Computed values

Q: What does r2SCAN give for BeNa2O2 [P21/c, #14]?
A: The mean atomic volume is 12 Å³ per atom.
Experiment gives BeNa2O2 (P21) a volume of 11.89 Å³/atom (diffraction).

Task: estimate the r2SCAN result for NiCoP [F-43m, #216].
Answer: volume-normalised absorption cross-section of a small spherical particle in water over 400–700 nm 19 μm²/μm³ and volume-normalised absorption cross-section of a small spherical particle in water over 700–1350 nm 5.2 μm²/μm³